DFT results

trigonal Pb2Bi2Se5 [P-3m1], (0001)-plane biaxial strain: +2% / r2SCAN+rVV10 / energy relative to the unstrained structure 5.704 meV/atom / average in-plane normal stress (+ tensile, − compressive) 1.569 GPa
tetragonal potassium tetrafluorogallate [I-4m2] / r²SCAN / orientationally averaged electronic relative permittivity εr,∞ 1.887
cubic thorium monosilicide [Pm-3m] / MACE-MPA-0 (machine-learned potential) / ΔE relative to Pnma 277.6 meV/atom
K2MgSnF6 [C2/m] / GGA-PBE (remark: doubtful) / lowest q = 0 optical phonon frequency ν_opt (minus sign if imaginary) -68.33 cm-1
TiGe2O6 [C222] / MACE-MPA-0 (machine-learned potential) / lowest q = 0 optical phonon frequency ν_opt (minus sign if imaginary) -74.91 cm-1
beta-gallium nitride, in the AlN lattice / GGA-PBEsol / static dielectric constant ε0 9.3 [experimental value: unstrained GaN (zincblende, F-43m): static permittivity = 9.4 (300 K)]
hexagonal gallium phosphide, under uniaxial strain of +2.4% in the [11-20] direction / PBE0@PBE / calculated band gap 2.47 eV [experimental value: GaP (P63mc): band gap = 2.19 eV (nanostructure, film, 10 K, photoluminescence excitation)]
zinc-blende cadmium telluride [F-43m] / r2SCAN+D4 / modulus of rigidity (Hill average) 13.93 GPa / Hill Young's modulus EH 37.62 GPa / elastic stiffness coefficient c11 52.80 GPa / elastic stiffness coefficient c12 36.35 GPa / elastic stiffness coefficient c44 19.83 GPa [experimental value: shear modulus = 14.2 GPa, Young's modulus = 38.4 GPa, C11 = 56.2 GPa (zinc blende, 77 K), C12 = 36.81 GPa (zincblende, 298 K), C44 = 20.18 GPa (single crystal, 300 K)]
SnGeBi4Te8, two-dimensional crystal / r²SCAN / CBM effective mass 0.12 m_e
GeBi2Sb2Te7 [P-3m1] / MS2 (remark: doubtful: it includes the strain energy of another functional's geometry) / ΔHf -0.14 eV per atom
trigonal titanium dioxide [P3_121], (0001)-plane biaxial strain: +2% / r²SCAN / calculated band gap 3.78 eV [experimental value: unstrained TiO2 (anatase, I41/amd): band gap = 3.2 eV]
orthorhombic VNbO4 [Cmmm], (001)-plane biaxial strain: -0.5% / GGA-PBEsol / D(E) averaged from about 0.2 eV below to about 0.2 eV above EF 0.576 states/eV per atom / spin polarization ratio near the Fermi energy 84.25 % / maximum local spin moment 1.495 Bohr magnetons / energy relative to the unstrained structure 0.740 meV/atom / average in-plane normal stress (+ tensile, − compressive) -1.881 GPa
trigonal TaWS2Se2 [P3m1], -4.5% biaxial strain in (0001), no Poisson relaxation / PBE+D3(BJ) / D(E) averaged from about 0.2 eV below to about 0.2 eV above EF 0.516 states/eV per atom / energy relative to the unstrained structure 68.43 meV/atom / average in-plane normal stress (+ tensile, − compressive) -13.47 GPa
GeSiO4 [Imm2] / LDA / calculated band gap 4.15 eV
CuCo2S4 [Fd-3m] / r²SCAN (remark: doubtful: it includes the strain energy of another functional's geometry) / ΔHf -0.53 eV per atom
A15 V3Pb / GGA-PBE / D(E) averaged from about 0.2 eV below to about 0.2 eV above EF 1.352 states/eV per atom